When Ga2AlAs3 [No. 44] (-1.6% (001) biaxial strain) is calculated with DFT-PBEsol, the energy relative to the unstrained cell is 4.184 meV/atom and the mean in-plane stress, positive in tension is -1.861 GPa.
When Zn3TlCrO6 [R3m] is calculated with DFT (r2SCAN), the largest spin moment on one atom is 2.930 μB.
When MnWCoNi [No. 69] (under biaxial strain of +1.5% in the (001) plane, other dimensions fixed) is calculated with PET-OMAD-S (machine-learned potential), the energy relative to the unstrained cell is 10.19 meV/atom and the mean in-plane stress, positive in tension is 9.134 GPa.
We ran PET-OMat-S (machine-learned potential) on Nb3MoO8 [Cmmm] and found that its bulk modulus is 195 GPa.
We ran DFT (r2SCAN) on Hg8WSSe6 [P3m1] and found that its density of states within about 0.4 eV of the Fermi level is 0.363 states/eV per atom.
When Se2S [No. 5] (-3% (001) biaxial strain) is calculated with PET-OMAD-S+D3(BJ) (machine-learned potential) (remark: doubtful: it relaxed to a cell whose proportions differ from the given one's by over 8%), the energy relative to the unstrained cell is 4.301 meV/atom and the mean in-plane stress, positive in tension is -1.195 GPa.
We ran HSE06@PBE on HfWO5 [No. 107] (at 3 GPa) and found that its calculated smallest direct gap is 3.319 eV.
We ran SevenNet-0 (machine-learned potential) on hcp copper (-1.6% (0001) biaxial strain) and found that its lowest optical phonon at the zone centre (negative if imaginary) is 98.08 cm⁻¹.
When spinel ZnGa2O4 [Fd-3m] (+3% uniaxial strain along [111]) is calculated with DFT-PBEsol, the lattice constant a is 8.388 Å, the density is 6.056 g/cm³, the mean distance to the nearest neighbour is 1.985 Å, the shortest distance from O to its first shell of neighbours is 1.976 Å, the longest distance from O to its first shell of neighbours is 2.011 Å and the mean transverse strain is -0.755 %. Measurements on unstrained ZnGa2O4 (Fd-3m) find a density of 6.1544 g/cm³. Measurements on unstrained ZnGa2O4 (H1_1 (spinel type), Fd-3m) find a = 8.34 Å (diffraction).
We ran PET-OMAD-S (machine-learned potential) on ordered Pt2Ge1.5Si1.5 [No. 187] and found that its volume is 16.7 Å³ per atom.
We ran DFT-PBE on Mg2Ag3In3 [No. 187] (+1.2% (0001) biaxial strain) and found that its density of states within about 0.2 eV of the Fermi level is 0.299 states/eV per atom, its energy relative to the unstrained cell is 1.144 meV/atom and its mean in-plane stress, positive in tension is 0.932 GPa.
When YF3 [Pm-3m] is calculated with BLYP, the shear modulus (Hill average) is 31.27 GPa, the Young's modulus (Hill average) is 82.77 GPa, the elastic constant C11 is 209.9 GPa, the elastic constant C12 is 12.39 GPa and the elastic constant C44 is 10.69 GPa.
When InAs (indium arsenide) [No. 205] is calculated with RPBE, the volume is 27.7 Å³ per atom. Experimentally, InAs (F-43m) has a volume of 27.79 Å³/atom (diffraction).
When Mn3Fe3Sn2 [No. 187] is calculated with LAK (remark: doubtful: it includes the strain energy of another functional's geometry), the formation energy is 0.41 eV per atom.
When ordered PdGe0.5Si0.5 [No. 4] is calculated with DFT-PBEsol, the shortest distance from Pd to its first shell of neighbours is 2.428 Å and the longest distance from Pd to its first shell of neighbours is 3.146 Å.
When Hf2NbTi2C5 [No. 160] (-0.75% (0001) biaxial strain) is calculated with MACE-MPA-0 (machine-learned potential), the energy relative to the unstrained cell is 2.187 meV/atom and the mean in-plane stress, positive in tension is -4.134 GPa.
We ran DFT-PBEsol on ZrWC2 [No. 187] and found that its density of states within about 0.2 eV of the Fermi level is 0.642 states/eV per atom, its mean Fermi velocity is 3.103 10⁵ m/s, its shear modulus (Hill average) is 134.3 GPa, its Young's modulus (Hill average) is 347.5 GPa, its elastic constant C11 is 483.7 GPa and its elastic constant C12 is 164.2 GPa.
When Sr2BiTaO6 [No. 148] (+2% (0001) biaxial strain) is calculated with hybrid DFT (HSE06), the calculated band gap is 3.31 eV.
We ran DFT-PBE on Cs2HgSe [No. 221] and found that its calculated band gap is 0.36 eV.
When ordered Hf0.75Zr0.25O2 [No. 115] (-2% (001) biaxial strain) is calculated with DFT-PBE, the electron effective mass is 1.10 electron masses.
We ran DFT (LDA) on Ni3Cu3InBi [No. 6] and found that its density of states within about 0.2 eV of the Fermi level is 0.530 states/eV per atom.
We ran DFT-PBE on AuZr2 [No. 139] (lattice fixed to that of CuZr2) and found that its lowest optical phonon at the zone centre (negative if imaginary) is 113.7 cm⁻¹.
When TlAlPAs [No. 156] is calculated with DFT (r2SCAN), the calculated band gap is 0.00 eV.
When NbMoRu6 [P4/mmm] is calculated with PW91, the volume is 14.6 Å³ per atom.